DFT results

compound  symmetry  system  theory  volume [Å³/atom]  measured
RbSiH2  C2, No. 5  (100) in-plane biaxial strain of -1%  PET-MAD-S 1.6+D3(BJ) (machine-learned potential)  24.1  -
delafossite CuAlO2  R-3m, No. 166  -  DFT (PBEsol)  9.9  volume = 10.04 Å³/atom (diffraction)
TiPtAuLi  I-4m2, No. 119  -  r2SCAN meta-GGA  15.1  -
B1 YN  -  -  optB86b-vdW  14.5  volume = 14.65 Å³/atom (diffraction)